Q: What does DFT (LDA) give for beta-divanadium nitride?
A: The density of states within about 0.2 eV of the Fermi level is 0.557 states/eV per atom.

Q: What does DFT-PBEsol give for Mg₃CdGe₈ (R3̄m, No. 166)?
A: The transverse speed of sound in a polycrystal is 2.113 km/s and the elastic Debye temperature is 255.1 K.

Task: estimate the DFT-PBEsol result for PdNiGe (P4/nmm, No. 129) (uniaxial strain ∥ [001]: +1%, transverse dimensions constant).
Answer: calculated band gap 0.00 eV

Q: What does DFT-r2SCAN give for NiHf (P2₁/m, No. 11)?
A: The formation energy is -0.50 eV per atom.
As measured, NiHf (Cmcm) has a formation enthalpy of -96.7 kJ/mol (by direct synthesis calorimetry).

Task: estimate the DFT-r2SCAN result for orthorhombic AgCNS.
Answer: longest distance from Ag to its first shell of neighbours 2.186 Å

Q: What does DFT-HSE06 give for CeNiGe3 (Fmm2)?
A: The calculated band gap is 0.00 eV.
In the lab, CeNiGe3 (Cmmm) shows a band gap of 0 eV (a metal, no gap).

Q: What does SOGGA11 give for Rb₂AuCuTe₂ (C2/m, No. 12)?
A: The lowest optical phonon at the zone centre (negative if imaginary) is 19.01 cm⁻¹.

Task: estimate the mBEEF result for GeHfO3 (P21/m).
Answer: calculated smallest direct gap 3.131 eV